DFT results

| Formula | Symmetry | System | Functional | Remark | Result | lab value |
|---|---|---|---|---|---|---|
| C₁₄H₁₄N₄O₆ | P1̄, no. 2 | at 1.5 GPa | HSE06+D3(BJ) | - | calculated smallest direct gap 3.519 eV | - |
| CsCuF₆ | R3̄, no. 148 | - | RS-DDH | - | calculated smallest direct gap 4.874 eV | - |
| HgZn4S4Te | Imm2 | - | DFT (PBEsol) | doubtful: the gap is so narrow that the bands may be crossed or inverted | calculated smallest direct gap 0.306 eV | - |
| AlB₃N₄ | Amm2, no. 38 | - | HSE06 hybrid DFT | - | calculated smallest direct gap 7.044 eV; hole mass (harmonic mean over directions) 1.197 m_e | - |
| LaAg₅Se₄ | C2/m, no. 12 | on the lattice of LaAg5S4 | HSE06 hybrid DFT | - | calculated smallest direct gap 0.763 eV | - |
| BaSn2Te3 | P-3m1 | +1.2% uniaxial strain along [0001] | PBE0 | - | calculated smallest direct gap 1.377 eV | - |
| C₁₂H₂₈NiP₂Se₄ | P2₁/c, no. 14 | at 4.5 GPa | r2SCAN meta-GGA | - | calculated smallest direct gap 1.373 eV | - |
| sulvanite Cu₃NbS₄ | P4̄3m, no. 215 | - | evGW@r²SCAN | doubtful: the step to a band edge, which was taken from another method's bands, may not hold here | calculated smallest direct gap 3.175 eV | - |
| Cd5OTe4 | I-4m2 | -3.6% uniaxial strain along [001], other dimensions held | HSE06 hybrid DFT | - | calculated smallest direct gap 1.479 eV | - |
| C₂₂H₄F₈O₂ | P1̄, no. 2 | at 6 GPa | HSE06+D3(BJ) | - | calculated smallest direct gap 2.442 eV | - |
| La₃AgO₆ | P2/m, no. 10 | - | HSE06 hybrid DFT | - | calculated smallest direct gap 2.527 eV | - |
| Cd3Zn5S6Te2 | P3m1 | - | r2SCAN meta-GGA | - | calculated smallest direct gap 0.733 eV | - |
| Ba2SH2 | I4/mmm | - | LAK | - | calculated smallest direct gap 2.901 eV | - |
| C₇H₅P | Pc, no. 7 | at 0.5 GPa | DFT-LDA | - | calculated smallest direct gap 3.115 eV | - |
| SiC | P3m1, no. 156 | +1.5% shear strain between [11-20] and [0001] | HSE06 hybrid DFT | - | calculated smallest direct gap 3.853 eV; median energy of the optical transitions 8.884 eV; energy relative to the unstrained cell 1.251 meV/atom; shear stress 2.603 GPa | unstrained SiC (3C, F-43m): smallest direct gap = 6.0 eV (298 K) |
| SbGaO₃ | P4mm, no. 99 | - | DD-RSH-CAM | - | calculated smallest direct gap 3.674 eV | - |
| Al₃PAsSb | P3m1, no. 156 | on the lattice of Ga3PAsSb | HSE06 hybrid DFT | - | calculated smallest direct gap 1.324 eV | - |
| Cd₃Zn₂Se₅ | I4̄m2, no. 119 | - | DD-r²SCANH | - | calculated smallest direct gap 1.955 eV | Cd0.6Zn0.4Se (alloy, hexagonal wurtzite, P63mc): band gap = 2.2 eV (film, 300 K, optical transmission) |
| InAl7As7P | Cm | +1.5% biaxial strain in the (100) plane | HSE06 hybrid DFT | - | calculated smallest direct gap 2.221 eV | - |
| Sr₃Al₂O₆ | R3̄c, no. 167 | - | HSE06 hybrid DFT | - | calculated smallest direct gap 4.241 eV | Sr3Al2O6 (Pa-3): band gap = 6.3 eV |
| C₂H₄N₂S₂ | P2₁/c, no. 14 | - | DFT-LDA | - | calculated smallest direct gap 2.226 eV | - |
| Cu₃AgNb₄O₁₂ | P1, no. 1 | at 7.5 GPa | DD-RSH-CAM | - | calculated smallest direct gap 2.548 eV | - |
| bromoform (CHBr₃) | P6₃, no. 173 | at 3 GPa | HSE06+D3 | - | calculated smallest direct gap 4.928 eV | - |
| BaCaBiBr | R3̄m, no. 166 | -4.5% uniaxial strain along [1-100] | TPSSh | - | calculated smallest direct gap 2.368 eV | - |
| clinocervantite (SbO₂) | - | - | HSE06 hybrid DFT | - | calculated smallest direct gap 3.470 eV | SbO2 (Pna21): band gap = 3.26 eV (powder, UV-vis absorption at room temperature) |
| AtIBr₂ | Cmc2₁, no. 36 | at 2 GPa | HSE06+D3(BJ) | - | calculated smallest direct gap 1.038 eV | - |
| Li₂HPS₄ | P1, no. 1 | - | r2SCAN meta-GGA | - | calculated smallest direct gap 3.001 eV | - |
| tetragonal AgGaS₂ | - | +0.8% biaxial strain in the (110) plane | RS-DDH | - | calculated smallest direct gap 2.148 eV | unstrained AgGaS2 (I-42d): band gap = 2.73 eV |
| MgLa₂SnO₆ | R3̄, no. 148 | - | HSE06 hybrid DFT | - | calculated smallest direct gap 6.076 eV | - |
| Au2Bi2O2SSe | P4mm | on the lattice of Ag2Bi2O2SSe | revM11 | - | calculated smallest direct gap 5.499 eV | - |
| In₂AlP₂As | Cm, no. 8 | on the lattice of In2GaP2As | HSE06 hybrid DFT | - | calculated smallest direct gap 1.707 eV; hole mass (harmonic mean over directions) 0.228 m_e | - |
| LiS | P63/mmc | +4.5% biaxial strain in the (0001) plane, other dimensions held | HSE06 hybrid DFT | - | calculated smallest direct gap 2.568 eV; hole mass (harmonic mean over directions) 0.882 m_e; energy relative to the unstrained cell 19.14 meV/atom; mean in-plane stress, positive in tension 3.881 GPa | - |